h-boron nitride / optB88-vdW / V/N 9.1 A^3/atom; vs observed: volume = 9.04 Å³/atom (diffraction)
AgCuAl [P3m1, trigonal] / PET-OMat-S (machine-learned potential) / C44 32.86 GPa / Poisson's ratio νH in the Hill approximation 0.364 / aggregate compressional wave velocity VP 4.548 km/s / transverse elastic wave velocity in the polycrystal 2.102 km/s / elastic Debye temperature θD 285.1 K
PbBi2RuO6 [Pmm2, orthorhombic], under 4 GPa pressure / PBEsol / V/N 14.8 A^3/atom
FeGa2Te4 [P-42m], +3% biaxial strain in the (001) plane / SevenNet-0 (machine-learned potential) (remark: not the ground state) / V/N 32.0 A^3/atom
BaPbO3 [Imma], -1.5% uniaxial strain along [100] / r2SCAN / a 5.962 angstrom / lattice parameter b 8.573 angstrom / lattice parameter c 6.156 angstrom / calculated density 8.286 g/cm³ / average nearest-neighbor distance 2.275 angstrom / shortest O–neighbor distance in the first coordination shell 2.167 angstrom; vs observed: BaPbO3 (Imma): a = 6.007, b = 8.476, c = 6.063 Å (diffraction, on the paper's own axes); unstrained BaPbO3 (perovskite type): density = 8.352 g/cm³ (X-ray cell volume)
FeCoPtNi [P4mm, tetragonal] / EAM (force field) / C44 121.4 GPa / Poisson's ratio νH in the Hill approximation 0.356
η-Hf3N2 [R-3m, rhombohedral] / LDA (VWN)+SOC / electronic density of states near the Fermi level (within about 0.2 eV) 0.334 states/eV per atom
FeTaSe4 [P-6m2, hexagonal], alternating spin-up and spin-down (10-10) planes / rVV10 / total magnetic moment per atom 0.00 μB/atom